When Mn3FeF8 (P-4) is calculated with PBE+U, the a is 5.267 angstrom and the lattice parameter c is 5.249 angstrom.

As measured, unstrained ZnS (F-43m) has a volume of 19.78 Å³/atom (diffraction). We ran PBEsol on cubic ZnS ((001) in-plane biaxial strain of +0.5%) and found that its mean atomic volume is 19.3 Å3/atom.